CdI2-type VI2 (space group P-3m1), -1.5% uniaxial strain along [1-100]
functional: LDA
mean atomic volume: 29.7 Å³ per atom

In4As3P (space group Cm)
functional: GGA-PBEsol
mean atomic volume: 27.5 Å³ per atom

cubic Laves phase Co2Ti
functional: MEAM (force field)
mean atomic volume: 12.2 Å³ per atom
observed: volume 12.55 Å³/atom (diffraction)

GaIn2Ni3Fe3Nb3 (space group No. 44)
functional: r²SCAN
mean atomic volume: 14.2 Å³ per atom

GaCuSeS (space group No. 24)
functional: PBE0+SOC
mean atomic volume: 20.4 Å³ per atom

Zn2Cd3STe4 (space group No. 8)
functional: HSE06
mean atomic volume: 30.5 Å³ per atom

chalcopyrite InCuTe2
functional: HISS
mean atomic volume: 30.2 Å³ per atom
observed: volume 29.33 Å³/atom (diffraction)

GaHfSc2 (space group No. 123)
functional: SevenNet-l3i5 (machine-learned potential)
mean atomic volume: 21.6 Å³ per atom

YNaOS (space group R-3m)
functional: GAM
mean atomic volume: 18.6 Å³ per atom

LiFeCl4 (space group I-4)
functional: HSE06
remark: doubtful: it relaxed to a cell whose proportions differ from the given one's by over 8%
mean atomic volume: 30.6 Å³ per atom

CdZnSrF6 (space group No. 149)
functional: WC
mean atomic volume: 15.4 Å³ per atom

SnGa4Sb2Te (space group No. 121), at 8 GPa
functional: LDA
mean atomic volume: 25.1 Å³ per atom

NiRu2W (space group No. 123), +1% uniaxial strain along [001]
functional: GGA-PBEsol
mean atomic volume: 13.2 Å³ per atom

15R-SiC (space group R3m), at 15 GPa
functional: GGA-PBEsol
mean atomic volume: 9.7 Å³ per atom
observed: SiC (P3m1) at ambient pressure: volume 10.33 Å³/atom (diffraction)

AlGaNbTi (space group No. 47), -1% biaxial strain in the (100) plane
functional: r2SCAN+SOC
mean atomic volume: 15.9 Å³ per atom

ordered Ga0.25Al0.75As (space group No. 25)
functional: GGA-PBEsol
mean atomic volume: 22.8 Å³ per atom

ScAgO2 (space group No. 194)
functional: MACE-MPA-0 (machine-learned potential)
mean atomic volume: 14.3 Å³ per atom

Zn2AgTi (space group No. 225)
functional: mBEEF
mean atomic volume: 15.2 Å³ per atom

HgCdSeTe (space group No. 24)
functional: GGA-PBEsol
mean atomic volume: 31.3 Å³ per atom

NiIrBa2O6 (space group No. 225), +2% biaxial strain in the (001) plane
functional: HSE06
mean atomic volume: 13.3 Å³ per atom

InCaSI (space group No. 160)
functional: rVV10
mean atomic volume: 31.9 Å³ per atom

VCuGa2 (space group P4/mmm)
functional: r2SCAN-L
mean atomic volume: 13.5 Å³ per atom

ordered Zr0.5Ti0.5N (space group No. 12)
functional: r²SCAN
mean atomic volume: 10.9 Å³ per atom

Bi2Ca (space group No. 63)
functional: MACE-MPA-0 (machine-learned potential)
mean atomic volume: 32.0 Å³ per atom
observed: volume 30.82 Å³/atom (diffraction)